Within DFT (PBE), CoNi3Si8 (R-3m) is found to have a cell length a of 3.825 angstrom, a unit cell dimension c of 37.49 angstrom, a ρ$_{calc}$ of 4.822 g/cm^3, an average nearest-neighbour interatomic distance of 2.322 angstrom, a shortest bond length from Si to its first coordination sphere of 2.286 angstrom and a longest Si bond length in the first coordination shell of 2.699 angstrom.
Pb1 Te2 Zn1 (R$\bar{3}$m) (at 3 GPa) was studied in DFT (r2SCAN), where its cell length a equals 4.214 angstrom, its unit cell dimension c equals 21.30 angstrom, its ρ$_{calc}$ equals 8.028 g/cm^3, its average nearest-neighbour interatomic distance equals 2.941 angstrom, its shortest bond length from Zn to its first coordination sphere equals 2.863 angstrom and its longest Zn bond length in the first coordination shell equals 2.863 angstrom.
Within DFT (PBEsol), ordered In$_{0.2}$Al$_{0.8}$P (R3m) is found to have a cell length a of 3.924 angstrom, a unit cell dimension c of 48.11 angstrom, a ρ$_{calc}$ of 2.932 g/cm^3, an average nearest-neighbour interatomic distance of 2.379 angstrom, a shortest bond length from In to its first coordination sphere of 2.475 angstrom and a longest In bond length in the first coordination shell of 2.538 angstrom.
Within DFT (PBEsol), cesium hydrogen sulfate (P2$_{1}$/c) is found to have a cell length a of 8.184 angstrom, a unit-cell edge length b of 5.793 angstrom, a unit cell dimension c of 11.05 angstrom, a ρ$_{calc}$ of 3.359 g/cm^3, an average nearest-neighbour interatomic distance of 1.573 angstrom and a cell angle beta (conventional cell) of 119.8 °. As measured, CsHSO4 (P21/c) has a = 7.781, b = 8.147, c = 7.722 Å (single crystal, single-crystal X-ray diffraction, on the paper's own axes) and a density of 3.352 g/cm³ (289 K).
Within DFT (r2SCAN), Ge4 Pd1 Pt3 (Pm) (-1% strain applied along the [010] axis) is found to have a cell length a of 5.783 angstrom, a unit-cell edge length b of 3.649 angstrom, a unit cell dimension c of 6.186 angstrom, a ρ$_{calc}$ of 12.49 g/cm^3, an average nearest-neighbour interatomic distance of 2.489 angstrom and a shortest bond length from Pd to its first coordination sphere of 2.490 angstrom.
Hf2 Se5 Te1 Zr1 (Cm) (-3% equibiaxial strain in (100)) was studied in PBE+D3(BJ), where its cell length a equals 14.27 angstrom, its unit-cell edge length b equals 3.632 angstrom, its unit cell dimension c equals 8.716 angstrom, its ρ$_{calc}$ equals 7.380 g/cm^3, its average nearest-neighbour interatomic distance equals 2.665 angstrom and its shortest bond length from Se to its first coordination sphere equals 2.616 angstrom.
Within DFT (PBEsol), luzonite-type In$_{0.25}$Ga$_{0.75}$P is found to have a cell length a of 5.548 angstrom, a ρ$_{calc}$ of 4.355 g/cm^3 and an average nearest-neighbour interatomic distance of 2.388 angstrom.
Mo1 Ta1 (R$\bar{3}$m) (at 6 GPa) was studied in DFT (PBEsol), where its cell length a equals 3.036 angstrom, its unit cell dimension c equals 12.36 angstrom, its ρ$_{calc}$ equals 13.98 g/cm^3, its average nearest-neighbour interatomic distance equals 2.705 angstrom and its average nearest-neighbor distance at the 12-coordinate Ta site equals 2.871 angstrom.